Computed values

tausonite (strontium titanate), +3% biaxial strain in the (001) plane, other dimensions held by HSE06 -> theoretical smallest direct gap 3.466 eV [lab value: unstrained SrTiO3 (Pm-3m): smallest direct gap = 3.74 eV (photoelectrolysis quantum efficiency)]
anti-Ruddlesden-Popper Ca4Sb2O in I4/mmm by PBEsol -> theoretical smallest direct gap 1.179 eV
hexagonal Zn2Cs2Cl3Br3 in #187, +1.2% biaxial strain in the (10-10) plane by PBE -> theoretical smallest direct gap 3.442 eV
CdSnSi2O7 in C2, +1.5% biaxial strain in the (001) plane by PBE0@PBE -> theoretical smallest direct gap 5.157 eV
orthorhombic AlGa2As3 in #44 by PBE0@PBE -> theoretical smallest direct gap 2.329 eV
tetragonal BiInCs2BrCl5 in #107, -0.75% uniaxial strain along [001] by PBE -> theoretical smallest direct gap 1.375 eV
vacancy-ordered double perovskite potassium hexachlorostannate in #225 by HSE06@PBE -> theoretical smallest direct gap 3.733 eV
trigonal ordered InSe0.75S0.25 in #156, +2% biaxial strain in the (0001) plane, other dimensions held by HSE06 -> theoretical smallest direct gap 0.875 eV
tetragonal SnZrBa2O6 in #123 by WC -> theoretical smallest direct gap 3.319 eV [lab value: BaZr0.5Sn0.5O3 (alloy, Pm-3m): band gap = 4.2 eV (UV-vis diffuse reflectance at room temperature)]
orthorhombic tridymite (silica) in #20, +2% uniaxial strain along [010] by HSE06@PBE -> theoretical smallest direct gap 7.315 eV [lab value: unstrained SiO2 (P42/mnm): optical gap = 8.75 eV (single crystal, 290 K, optical absorption threshold)]
monoclinic PtHfS4 in #10, +3% biaxial strain in the (100) plane by HSE06@PBE -> theoretical smallest direct gap 1.762 eV
Ta2O5 in Cmmm by HSE06@PBE -> theoretical smallest direct gap 4.528 eV [lab value: Ta2O5 (Amm2): band gap = 4.0 eV (powder, diffuse reflectance)]